According to PBEsol, Al4CeIrSn2 [P4/mmm] (remark: doubtful: the average over energy may be far from the value at the Fermi level itself, and can even change the other way) has a density of states within about 0.2 eV of the Fermi energy of 1.313 states/eV per atom.
According to HSE06+D3, ordered TlOCl0.5Br0.5 [Pmm2] has a me* of 0.26 m₀.
According to r²SCAN, AlAsSeZn [R3m] has a lowest zone-center optical phonon frequency (negative if imaginary) of 66.49 cm-1.
According to PBEsol, NbCo4Ge5 [P4/mmm] has a magnetic moment per atom of 0.20 μB/atom.
At the HSE12 level, GePtS [Pca21] shows a calculated band gap of 1.57 eV.
At the r2SCAN+rVV10 level, C6H18F2N2Pd [C2/m] (remark: doubtful) shows a me* of 1.97 m₀.
At the HSE06 level, ordered Ba0.5Sr0.5Ca2PBi [I4mm] shows a cell volume per atom of 37.0 Å^3/atom.
At the r²SCAN level, MoPtRh2 [Pmm2] (uniaxial strain ∥ [010]: +2.25%) shows a density of states within about 0.2 eV of the Fermi energy of 1.051 states/eV per atom, an average vF of 3.702 10⁵ m/s, a strain energy per atom of 8.242 meV atom⁻¹ and a tension-positive uniaxial stress of 8.005 GPa.
According to r²SCAN, C3Sc4 [I-43d] (biaxially strained by +1% in the (001) plane) has a strain energy per atom of 1.844 meV atom⁻¹ and an average in-plane normal stress (+ tensile, − compressive) of 2.234 GPa.
According to PBEsol+D3(BJ), ordered Cs0.5Na0.5Br [P4/nmm] has a calculated direct band gap of 4.322 eV.
At the r²SCAN level, Hf3N4Nb [Pmmm] shows a density of states within about 0.4 eV of the Fermi energy of 0.313 states/eV per atom.
According to DD-r2SCANH, 2H-MoTe2 [P63/mmc] (+1.5% shear strain between [11-20] and [0001]) has a calculated band gap of 1.13 eV. Experimentally, unstrained MoTe2 (2H, P63/mmc) has a band gap of 0.88 eV (300 K, infrared measurement at ambient conditions).